Simulation summary

Within revPBE, the O3-LiMoO2(11-20) surface (6.9 Å film) is found to have a work function Φ of 3.17 eV. the RuFe(110) surface [#221] (8.4 Å film) was studied in PBE, where its work function Φ equals 4.80 eV. Within r2SCAN, the (100) surface of PdNiSi2 [Pmn21] (11.9 Å film) is found to have a work function Φ of 4.73 eV. the Ni3Sn2Sb2(110) surface [#12] (11.3 Å film) was studied in LDA, where its work function Φ equals 4.59 eV. The (111) surface of Ni (nickel) (8.0 Å film) was studied in PBE, where its work function Φ equals 4.97 eV. When it is measured, the work function is 5.22 eV (fcc, single crystal, (111) face, thermionic emission). Within r2SCAN, the Hf2TiCN2(010) surface [#44] (6.8 Å film) is found to have a work function Φ of 2.67 eV. the CdAl5(001) surface [#10] (21.6 Å film) was studied in PBE, where its work function Φ equals 4.05 eV. Within MS2, the (11-20) surface of NbS (niobium(II) sulfide) [#187] (6.5 Å film) is found to have a work function Φ of 4.00 eV. Within PBE, the (111) surface of Ag (elemental silver) (7.2 Å film) is found to have a work function Φ of 4.49 eV. Measurements on it find a work function of 4.56 eV ((111) face). the TiNbRu2(110) surface [#225] (8.7 Å film) was studied in PBEsol, where its work function Φ equals 4.55 eV. Within PBEsol, the fcc cobalt metal(001) surface (19.4 Å film) is found to have a work function Φ of 4.76 eV. Experimentally, Co (fcc, Fm-3m) has a work function of 5 eV. A sheet of TaSeS [#160] (2 layers) was studied in LDA (remark: doubtful), where its work function Φ equals 5.01 eV. Within PBE, the LuAuGe(11-20) surface [#186] (6.7 Å film) is found to have a work function Φ of 4.32 eV. Within PBEsol, the BaAl4(100) surface [#139] (9.0 Å film) is found to have a work function Φ of 3.53 eV. Within PBE, the TiPtSiGe(100) surface [#31] (5.4 Å film) is found to have a work function Φ of 4.51 eV. Within PBE, the ordered Ta0.5Nb0.5(010) surface [#65] (9.3 Å film) is found to have a work function Φ of 4.81 eV.